compound & symmetry & system & theory & calculated band-gap energy [eV] & expt. \\
\hline
orthorhombic Ba$_2$PbF$_6$ & Immm, orthorhombic & (100) surface, 4.3 Å thin film & HISS & 6.87 & - \\
monoclinic ZrCoSi & P2$_1$/m, monoclinic & - & LDA & 0.00 & - \\
tetragonal FePt$_3$ & I4/mmm, tetragonal & - & PBEsol & 0.00 & - \\
YRhBi2 & P4/nmm & (100) surface, 11.3 Å film & r2SCAN & 0.00 & - \\
tetragonal Ag$_4$SnSb & P4/mmm, tetragonal & (110) surface, 10.5 Å thin film & PBEsol & 0.00 & - \\
SiBiTe3 & P-31m & - & HSE06+D3 & 1.31 & SiBiTe3 (R-3): band gap 0.25 eV (infrared absorption edge) \\
tetragonal Tl$_2$ZnF$_4$ & I4/mmm, tetragonal & (100) surface, 10.3 Å thin film & EV93 & 3.22 & - \\
InGaP2 & Pmc21 & - & HSE12s & 1.89 & Ga0.5In0.5P (alloy, F-43m): band gap 1.98 eV \\
tetragonal Cd$_2$OSe & I$\bar{4}$2d, tetragonal & (110) surface, 7.9 Å thin film & LDA & 0.73 & - \\
LaScO3 & P-6m2 & (11-20) surface, 8.9 Å film & HISS & 2.11 & bulk LaScO3 (Pnma): band gap 6.0 eV (onset of optical conductivity) \\
PbCd3Se2Te2 & Pmm2 & - & HLE17 & 1.46 & - \\
Li4UO5 & I4/m & (110) surface, 4.7 Å film & sX-LDA & 3.75 & - \\